trigonal Ge₇Si₂Sn₇ [P3m1], -3% (101̄0) biaxial strain
functional: PBEsol
volume: 26 Å³/atom

monoclinic C₈H₂Cl₄O₄ [C2/m], pressure: 4.5 GPa
functional: HSE06+D3
calculated smallest direct gap: 4.302 eV

tetragonal O₄SnSr₂ [P4₂/ncm], +2.4% (001) biaxial strain
functional: vdW-DF-cx
calculated smallest direct gap: 2.622 eV
experiment: unstrained O4SnSr2 (Cmce): optical gap = 4.6 eV (roughly, at an unstated temperature, by optical absorption)

tetragonal Cr₈Pt [I4/mmm]
functional: PBEsol
lowest optical phonon at the zone centre (negative if imaginary): 96.83 cm⁻¹

tetragonal Co₂Fe₅Ni [I4/mmm]
functional: r2SCAN
net moment: 2.4 μB/atom

orthorhombic NbZn₆Zr [Cmmm], Cmmm ordered phase
functional: vdW-DF2
remark: doubtful: it includes the strain energy of another functional's geometry
energy of formation: -0.1 eV/atom

C6H18AlCl3N2 [Pnma], +1% uniaxial strain along [100]
functional: HSE06+D3
calculated smallest direct gap: 7.422 eV
energy relative to the unstrained cell: -0.012 meV/atom
uniaxial stress, positive in tension: 0.055 GPa

A15 AuV₃, ε = +2% along [110], all other strain components zero
functional: r2SCAN
remark: doubtful
energy relative to the unstrained cell: 5.031 meV/atom

orthorhombic CdGa₂MgNi₄ [Cmmm]
functional: MACE-MPA-0 (machine-learned potential)
bulk modulus: 126 GPa

trigonal ReS₂Se₂W [P3m1]
functional: mBEEF
density of states within about 0.2 eV of the Fermi level: 0.630 states/eV per atom

Tl2SnCl6 [Fm-3m]
functional: LDA
hole mass (harmonic mean over directions): 0.811 m_e

Co2FeSi [Fm-3m]
functional: BEEF-vdW
elastic Debye temperature: 518.4 K

K2PbCl4 [C2/m], on the lattice of Rb2PbCl4
functional: PBE0
calculated smallest direct gap: 5.050 eV

monoclinic Ba₄Ge₄MgSr₃ [Pm]
functional: r2SCAN
hole mass (harmonic mean over directions): 1.075 m_e

tetragonal Ag₂Cs₃I [P4/mmm]
functional: LDA
remark: doubtful: it relaxed to a cell whose proportions differ from the given one's by over 8%
volume: 38 Å³/atom

hexagonal Al₆FeGa₂ [P6̄2m]
functional: PBEsol
lowest optical phonon at the zone centre (negative if imaginary): 92.31 cm⁻¹

rhombohedral MoO₆TaV₂ [R3], -0.8% (0001) biaxial strain
functional: LDA
density of states within about 0.2 eV of the Fermi level: 0.490 states/eV per atom
spin polarisation near the Fermi level: 69.08 %
largest spin moment on one atom: 1.429 μB

monoclinic O₂Zr [P2₁/c]
functional: r2SCAN
volume: 12 Å³/atom
experiment: volume = 11.88 Å³/atom (diffraction)

monoclinic Bi₅Hg₂Pb [Cm]
functional: WC
density of states within about 0.2 eV of the Fermi level: 0.483 states/eV per atom

orthorhombic AgCdTi₄ [Pmmn]
functional: HSE06
remark: without LO-TO splitting
top optical phonon: 305 cm-1

rhombohedral Co₄Ir₃ [R3m], under uniaxial strain of -2% in the [11̄00] direction
functional: HSE06
calculated band gap: 0.0 eV

hexagonal FeSi [P6₃/mmc], NiAs-type before relaxation
functional: LDA
density of states within about 0.2 eV of the Fermi level: 0.882 states/eV per atom
mean Fermi velocity: 3.341 10⁵ m/s

orthorhombic IrLaPd [Imma]
functional: HISS+SOC
volume: 19 Å³/atom

cubic AtBaKO₆Sr [F4̄3m]
functional: PET-MAD-S 1.6 (machine-learned potential)
volume: 17 Å³/atom